First-principles data

Compound & Symmetry & System & Theory & Result & measured \\
\hline
SnCdO$_2$ & Cm & - & rev-vdW-DF2 & volumetric mass density 6.995 g/cc; average nearest-neighbor distance 2.245 Å; unit cell dimension a 4.749 Å; cell parameter along the b axis 4.635 Å; lattice parameter c 11.37 Å; lattice parameter β (conventional cell) 93.44 ° & - \\
K2CO3 & P21/c & - & DFT (r2SCAN) & cell volume per atom 16 Å³ per atom & volume = 15.66 Å³/atom (diffraction) \\
Ti & Fm-3m & - & DFT (PBEsol) & DOS near E$_F$ (about ±0.2 eV) 1.651 states/eV per atom; mean Fermi speed 3.550 10⁵ m/s; G$_H$ 35.70 GPa; modulus of elasticity (Hill average) 97.14 GPa; elastic stiffness constant C$_{11}$ 136.9 GPa; elastic stiffness constant C$_{12}$ 105.7 GPa & Ti (hcp): Young's modulus = 116 GPa (average); Ti (α (hcp), P63/mmc): shear modulus = 45.6 GPa (293 K) \\
Mo$_3$S$_4$Se$_2$ & - & two-dimensional structure, under an in-plane biaxial strain of +0.5% & HSE06@PBE & theoretical lowest direct band-gap energy E$_{dir}$ 2.313 eV & - \\